Computed values

| formula | space group | case | measured | method | result |
|---|---|---|---|---|---|
| ZnBiNO | P4/nmm | at 12 GPa | - | DFT (r2SCAN) | a 3.623 angstrom; lattice constant c 7.685 angstrom; ρ 10.02 g/cm3; average nearest-neighbor distance 2.170 angstrom; mean distance d_avg of the 4 nearest atoms from the Zn site 2.104 angstrom |
| C14H12O8S4 | P-1 | uniaxially strained by +0.5% along [001] | C14H12O8S4 (P-1): a = 6.867, b = 7.878, c = 8.434 Å (single crystal, 100 K, single-crystal X-ray diffraction, on the paper's own axes) | r2SCAN+D3(BJ) | a 6.824 angstrom; unit-cell edge length b 7.755 angstrom; lattice constant c 8.412 angstrom; ρ 1.724 g/cm3; average nearest-neighbor distance 1.250 angstrom; minimum first-shell distance around S 1.735 angstrom |
| ZnWO4 | P2/c | +2% uniaxial strain along [001] | ZnWO4 (wolframite, P2/c): a = 4.68, b = 5.712, c = 4.933 Å (powder x-ray diffraction, on the paper's own axes); unstrained ZnWO4 (P2/c): density 7.87 g/cm³ | hybrid DFT (HSE06) | a 4.675 angstrom; unit-cell edge length b 5.700 angstrom; lattice constant c 5.029 angstrom; ρ 7.764 g/cm3; average nearest-neighbor distance 1.874 angstrom; minimum first-shell distance around O 1.786 angstrom |
| intermetallic Cu10AlIn | P-62m | biaxially strained by -2% in the (0001) plane | - | DFT (r2SCAN) | a 4.419 angstrom; lattice constant c 8.610 angstrom; ρ 8.864 g/cm3; average nearest-neighbor distance 2.535 angstrom; minimum first-shell distance around Cu 2.522 angstrom; longest Cu–neighbour distance in the first coordination sphere 2.683 angstrom |